DFT results

GeNBr (Pca21); rev-vdW-DF2; density: 4.31 g/cm³; energy above competing phases: 38 meV/atom
As2 Rb2 Si1 (No. 72); r2SCAN+rVV10; density: 3.66 g/cm³; energy above competing phases: -94 meV/atom; cohesive energy: 3.10 eV/atom
rhombohedral CsGeBr3 (No. 160); DD-RSH-CAM with spin-orbit coupling; calculated excess of the least direct gap over the band gap by DD-RSH-CAM: 0.00 eV
spinel Sn3N4; PBE; density: 7.18 g/cm³; cohesive energy: 4.12 eV/atom [measured: density = 7.42 g/cm³ (γ, spinel)]
Cu1 In2 Li3 Zn2 (No. 119); r2SCAN; net moment: 0.00 μB per atom
Ni1 O6 Ru1 Sr2 (No. 225); r2SCAN; calculated band gap: 0.00 eV
Ba1 La4 N4 O1 (No. 44); r2SCAN; net moment: 0.00 μB per atom
Fe1 Ga2 O4 (No. 141); r2SCAN+rVV10; volume: 10.4 Å³ per atom
Cu2 Ni3 O8 (No. 166); r2SCAN+U (remark: the magnetic order is undecided); net moment: 0.09 μB per atom
C1 N1 Np1 Zr1 (No. 129); r2SCAN; calculated band gap: 0.00 eV
Gd5Cr3O12 (P-1); r2SCAN+U; calculated least direct gap: 2.51 eV
Zr2Mn4BeN2 (I4mm); r2SCAN+rVV10; density: 6.33 g/cm³; energy above competing phases: 87 meV/atom; cohesive energy: 5.22 eV/atom; states at Fermi level: 0.49 per eV per atom
Ba3 O16 Pb3 V4 (No. 166); r2SCAN; net moment: 0.00 μB per atom
In1 La1 Pt1 (No. 62); PBE; energy of formation: -0.96 eV per atom
Mn1 O2 (No. 61); r2SCAN; density: 5.04 g/cm³; energy above competing phases: 41 meV/atom; cohesive energy: 4.94 eV/atom [measured: Mn1 O2 (phase not stated): density = 5.02 g/cm³; Mn1 O2 (tetragonal, P42/mnm): cohesive energy = 4.4716 eV per atom (0 K)]
Mn1 O8 Sr3 Tc2 (No. 26); r2SCAN+U; largest atomic moment: 3.92 μB; magnetisation: 0.00 T; lead of parallel spins over the best other order: -267 meV per magnetic atom
KBaAl2Si2 (P-3m1); r2SCAN; net moment: 0.00 μB per atom
Nd1 P1 S1 (No. 62); r2SCAN (remark: 4f moments left out); net moment: 0.00 μB per atom
Ba1 I2 (No. 164); rev-vdW-DF2; calculated band gap: 3.39 eV
P8 S19 (No. 1); r2SCAN+D4; energy of formation: -0.21 eV per atom
Br1 Ir1 Te1 (No. 186); r2SCAN+rVV10; energy of formation: -0.31 eV per atom
(C3H7N)(C2N2S4) (No. 1); r2SCAN+D4; energy of formation: 0.14 eV per atom
Be5 N4 Zn1 (No. 186); r2SCAN; net moment: 0.00 μB per atom
Cr8 O21 (No. 2); r2SCAN+U; net moment: 0.00 μB per atom
O4 Sm1 V1 (No. 141); r2SCAN; volume: 14.1 Å³ per atom [measured: volume = 13.89 Å³/atom (diffraction)]
La3 Mo1 N5 (No. 140); HSE06; calculated band gap: 1.51 eV
Lu5 O9 Y1 (No. 8); r2SCAN; density: 9.43 g/cm³; energy above competing phases: 39 meV/atom; cohesive energy: 7.24 eV/atom
In1 Tm3 (No. 221); r2SCAN; density: 9.57 g/cm³; states at Fermi level: 0.879 per eV per atom
α-quartz SiO2 (No. 152); PBE; net moment: 0.00 μB per atom
P2 Sr2 Zn1 (No. 59); r2SCAN+rVV10; density: 4.03 g/cm³; energy above competing phases: -52 meV/atom; cohesive energy: 3.65 eV/atom
Ag2 Ba1 Sn2 (No. 139); r2SCAN; density: 7.25 g/cm³; energy above competing phases: -13 meV/atom; cohesive energy: 3.29 eV/atom; states at Fermi level: 0.35 per eV per atom [measured: density = 7.47 g/cm³ (ThCr2Si2 type, X-ray density, X-ray diffraction)]
Br8 Pd1 Pt1 (No. 82); r2SCAN+rVV10; density: 5.57 g/cm³; energy above competing phases: 4 meV/atom; cohesive energy: 2.54 eV/atom